DFT results

Q: What does r²SCAN+rVV10 give for the (11-20) surface of Al5P2As3 [R3m] (8.0 Å film)?
A: The ionization potential (IP) is 5.8 eV.

Task: estimate the PBE result for alpha-sodium vanadium trioxide.
Answer: volume per atom 15 Å3/atom
Experimentally, NaVO3 (Cc) has a volume of 13.74 Å³/atom (diffraction).

Task: estimate the PBEsol+D3(BJ) result for zinc-blende GaSb [F-43m].
Answer: volume per atom 28 Å3/atom

Task: estimate the WC result for In$_{2}$Ga$_{3}$Sb$_{5}$(1 0 0) [Imm2, No. 44] (8.9 Å thick).
Answer: computed smallest direct gap 0.805 eV
Experimentally, bulk Ga0.6In0.4Sb (alloy, F-43m) has a band gap of 0.4 eV (polycrystal, 300 K, electrical and optical).

Task: estimate the PBE result for ZrHf$_{2}$SiO$_{8}$ [Pmmm, No. 47].
Answer: volume per atom 12 Å3/atom

Task: estimate the PBE+D3 result for the (010) surface of BaSeS [Cc] (4.8 Å film) (remark: doubtful: it includes the strain energy of another functional's geometry).
Answer: surface formation energy 0.5 J/m2

Q: What does rev-vdW-DF2 give for HfSiO(1 0 0) [P4/nmm, No. 129] (8.2 Å thick)?
A: The workfunction is 4.5 eV.

Q: What does PBE give for orthorhombic platinum monosilicide [Pnma, No. 62]?
A: The heat of formation is -0.7 eV/atom.
When it is measured, the formation enthalpy is -120 kJ/mol (298.15 K).

Q: What does PBE give for rock salt silver monochloride(0 0 1) (11.2 Å thick)?
A: The conduction band minimum below the vacuum level is 4.5 eV.
Experimentally, AgCl (Fm-3m) has an electron affinity of 3 eV.

Task: estimate the LDA result for Zr$_{2}$W$_{2}$C$_{3}$ [R3m, No. 160].
Answer: electronic density of states near the Fermi level (within about 0.4 eV) 0.382 states/eV per atom

Task: estimate the PBE result for a Mn substitutional on Ru (next to 1 Ge, 6 Ru and 6 Si) in Ru$_{4}$GeSi$_{3}$ [R3, No. 146] (on 1 of 16 sublattice sites).
Answer: energy of substitution 0.5 eV

Q: What does optB88-vdW give for an atomically thin sheet of alpha-hafnium chloronitride (2-layer)?
A: The cleavage energy E$_{cl}$ is 0.3 J/m2.

Task: estimate the MS2 result for Rb2CdI4 [I4/mmm].
Answer: volume per atom 46 Å3/atom

Q: What does PBEsol give for Bi substituting for Si (site 2 of 2) in SnGeSiN4 [Pm] (1 in 4)?
A: The computed occupied-unoccupied gap is 0.000 eV.

Q: What does PBEsol give for SrBaH$_{4}$(1 0 1) [P4/mmm, No. 123] (7.1 Å thick)?
A: The ionization potential (IP) is 4.2 eV.

Q: What does HSE06 give for Bi$_{3}$SbSeTe$_{5}$ [Cm, No. 8]?
A: The computed smallest direct gap is 0.386 eV.